Task: estimate the GGA-PBE result for YCu2 (space group Imma).
Answer: formation energy -0.28 eV/atom

Q: What does mTASK give for pyrite-type MnSe2 (space group Pa-3) (with r2SCAN cell and atomic positions)?
A: The calculated band gap is 1.52 eV.

Task: estimate the PBE0 result for scheelite-type EuWO4.
Answer: net magnetic moment 1.17 μB/atom

Q: What does rev-vdW-DF2 give for V2C (space group Pbcn)?
A: The lattice constant a is 4.520 Å, the lattice constant b is 5.719 Å and the lattice constant c is 5.009 Å.
Experiment gives it a = 4.57, b = 5.742, c = 5.026 Å (diffraction, on the paper's own axes).

Q: What does BLYP give for L12-ordered Fe3Pt?
A: The lattice constant a is 3.798 Å.
Experiment gives it a = 3.73 Å (L1_2, ordered, below 850 C).

Task: estimate the rVV10 result for NaSb (space group P21/c).
Answer: lattice constant a 6.802 Å, lattice constant b 6.379 Å, lattice constant c 12.522 Å and cell angle β 117.06 degrees
Measurements on it find a = 6.8, b = 6.34, c = 12.48 Å (experimental cell quoted from Crystal Structures 1, on the paper's own axes).

Task: estimate the r²SCAN result for LaCu2 (space group P6/mmm).
Answer: lattice constant a 4.297 Å and lattice constant c 3.872 Å
When it is measured, a = 4.345, c = 3.819 Å (diffraction).

Q: What does PBE+U give for stannite-type Cu2CoSnS4?
A: The highest phonon at Γ with LO-TO splitting is 327 cm⁻¹.

Q: What does HSE give for Mn5Si3O12 (space group Ia-3d)?
A: The spin moment of Mn is 4.39 μB.

Task: estimate the B3LYP result for NaIn(TeO3)2 (space group Pbca).
Answer: calculated band gap 4.71 eV

Q: What does GGA-PBEsol give for K2WO4 (space group C2/m)?
A: The formation energy is -2.22 eV/atom.
As measured, it has a formation enthalpy of -1581 kJ/mol.

Task: estimate the vdW-DF-cx result for Mn3B4 (space group Immm).
Answer: net magnetic moment 0.29 μB/atom

Q: What does r2SCANh give for layered perovskite Sr2RuO4 (space group I4/mmm)?
A: The calculated band gap is 1.06 eV.

Task: estimate the r²SCAN result for Rh2S3 (space group Pbcn).
Answer: volume 15.8 Å³/atom
Measurements on Rh2S3 (Pbcn) find a volume of 15.54 Å³/atom (diffraction).

Q: What does r2SCAN+rVV10 give for zinc-blende BeSe (space group F-43m)?
A: The lattice constant a is 5.148 Å.
Experimentally, it has a = 5.139 Å (sphalerite, 298 K).

Task: estimate the SCAN result for YB6 (space group Pm-3m).
Answer: isotropic shear modulus 86.1 GPa, isotropic Young's modulus 223 GPa, isotropic Poisson's ratio 0.295, elastic constant C11 487 GPa, elastic constant C12 29.0 GPa and elastic constant C13 29.0 GPa
As measured, YB6 (Pm-3m) has a Young's modulus of 383 GPa.

Task: estimate the vdW-DF3-opt2 result for pyrochlore Y2Ti2O7 (space group Fd-3m).
Answer: elastic constant C33 346 GPa, elastic constant C44 101 GPa and elastic constant C66 101 GPa
When it is measured, the C44 is 97.18 GPa (single crystal, resonant ultrasound spectroscopy).

Task: estimate the r2SCAN0 result for reedmergnerite (NaSi3BO8).
Answer: lattice constant a 6.784 Å, lattice constant b 7.165 Å, lattice constant c 7.405 Å, cell angle α 115.38 degrees, cell angle β 100.62 degrees and cell angle γ 107.09 degrees
When it is measured, a = 7.839, b = 12.373, c = 6.807 Å (triclinic feldspar, B ordered in T1o, single crystal, 300 K, C-1 setting, single-crystal X-ray diffraction, on the paper's own axes).

Task: estimate the r2SCAN+D3 result for KFeO2 (space group Pbca).
Answer: volume 15.2 Å³/atom
In experiments on it, the volume is 15.55 Å³/atom (diffraction).

Q: What does r2SCAN0 give for Lu2O3 (space group Ia-3)?
A: The bulk modulus is 169 GPa.
As measured, it has a bulk modulus of 139 GPa (293 K).

Q: What does r2SCAN with independent particles and G0W0's gap give for alpha-NbO2 (space group I41/a) (on the r2SCAN structure)?
A: The electronic permittivity is 8.83.
As measured, NbO2 (I41/a) has an electronic permittivity of 7.4 (low-temperature tetragonal, along c, 298 K, IR reflectance oscillator fit).

Q: What does AM05 give for scheelite-type HfGeO4?
A: The lattice constant a is 4.848 Å and the lattice constant c is 10.484 Å.
In the lab, it shows a = 4.85, c = 10.5 Å (scheelite).

Task: estimate the B3LYP result for red bronze KMo3O9 (space group C2/m).
Answer: formation energy -2.15 eV/atom

Q: What does BLYP give for Sr2SnSe5 (space group P21212)?
A: The lattice constant a is 12.456 Å, the lattice constant b is 17.322 Å and the lattice constant c is 8.971 Å.
Experiment gives Sr2SnSe5 (P21212) a = 12.028, b = 16.541, c = 8.611 Å (293 K, diffraction, on the paper's own axes).